Computed values

We ran AFQMC on cohesion (with the RPA's size correction) on MgBeSi2As4 (space group I-4) and found that its AFQMC atomization energy per atom is 3.61 eV atom⁻¹ and its proportion of the cohesion energy arising from correlation effects is 45 %.
We ran r²SCAN on RbMgBO3 (space group P2_13, No. 198) and found that its atomic volume is 13.9 Å³ per atom.
When Mn3(SeO3)4 (space group P-1, No. 2) is calculated with r2SCAN+U+rVV10, the compression modulus is 29 GPa.
We ran r²SCAN on Ta2Ni2Be15 (space group R-3m) and found that its E_form is -0.27 eV atom⁻¹.
When NiAs-type MnSb (space group P6_3/mmc, No. 194) is calculated with r²SCAN, the atomic volume is 21.7 Å³ per atom. In the lab, it shows a volume of 21.42 Å³/atom (diffraction).
We ran HSE06 on Li6MoN4 (space group P4_2/nmc, No. 137) and found that its calculated Eg is 3.86 eV.
We ran DD-r2SCANH with spin-orbit coupling on Ag2MgSiSe4 (space group I-4, No. 82) and found that its smallest vertical gap relative to the band gap Eg, both from DD-r2SCANH is 0.05 eV.
We ran r²SCAN on AgZn2AlS4 (space group I-42m) and found that its atomic volume is 20.4 Å³ per atom.
When MgZn2Se3 (space group Cc, No. 9) is calculated with r2SCAN+rVV10, the magnetization M is 0.00 μ_B/atom.
When Ba2Pd12Ge7 (space group P-6, No. 174) is calculated with r²SCAN, the density is 9.26 g/cm3, the signed distance to the hull of all other phases (positive above) is 46 meV atom⁻¹, the cohesion energy is 4.41 eV atom⁻¹ and the density of states at the Fermi energy is 0.50 per eV per atom.
When FeVSbO6 (space group P4_2nm, No. 102) is calculated with r2SCAN+U, the calculated Eg is 1.66 eV.
We ran r²SCAN on the (100) Y6Ir5 surface (space group Immm, No. 71) and found that its surface energy σ is 1.45 J/m².
When CaNi2GeSb (space group I4mm, No. 107) is calculated with r2SCAN+DMFT at 600 K with a fixed double counting, paramagnetic, the PM-state E_gap (DMFT) is 0.0 eV, the ratio of the DMFT effective mass to the band mass is 1.24, the Sommerfeld parameter γ per f.u. in dynamical mean-field theory (DMFT) is 8.2 mJ/(mol K²), the highest DMFT-calculated instantaneous local moment along the quantization axis is 0.95 μ_B and the largest dynamically screened local magnetic moment along a single axis in the paramagnetic phase (DMFT) is 0.07 μ_B.
We ran r²SCAN on NaCo2S4 (space group Pm) and found that its compression modulus is 53 GPa.
When La4Al3O10 (space group I4/mmm, No. 139) is calculated with r2SCAN, harmonic, the softest optical mode frequency at the Γ point (r2SCAN, negative for an unstable mode) is 81 cm^-1, the ω_max(Γ) (r2SCAN, no LO-TO splitting) is 669 cm^-1, the minimum r2SCAN phonon frequency at cell-doubling zone-boundary points (negative if imaginary) is -151 cm^-1, the largest-magnitude imaginary frequency in the r2SCAN phonon spectrum (shown as negative, 0 if none) is -151 cm^-1 and the maximum phonon wavenumber at the r2SCAN level is 781 cm^-1.
When Li2Cu5Si4O14 (space group P-1) is calculated with r2SCAN+U+rVV10, the E_form is -2.09 eV atom⁻¹.
When Mn3Ga (space group Fm-3m) is calculated with r²SCAN, the atomic volume is 14.6 Å³ per atom.
We ran r²SCAN on Sr3NpO6 (space group R-3) and found that its calculated Eg (direct) is 2.27 eV.
We ran r2SCAN+rVV10 on Cs2Na4Co2O5 (space group P4_2/mnm, No. 136) and found that its magnetization M is 0.00 μ_B/atom.
When Ba2NiWO6 (space group Fm-3m) is calculated with r²SCAN, the G is 76 GPa and the Young modulus is 195 GPa.
When Al2V2O7 (space group C2/c, No. 15) is calculated with r2SCAN+U (remark: the magnetic order is undecided), the magnetization M is 0.18 μ_B/atom.
When MnFePd6 (space group P4/mmm, No. 123) is calculated with r²SCAN, the calculated Eg is 0.00 eV.
When CaWO4 (space group I41/a) is calculated with AFQMC on cohesion (with the RPA's size correction), the AFQMC atomization energy per atom is 6.42 eV atom⁻¹ and the proportion of the cohesion energy arising from correlation effects is 43 %.
We ran r2SCAN+U on SrCrF4 (space group I4/mcm, No. 140) and found that its E_form is -3.50 eV atom⁻¹.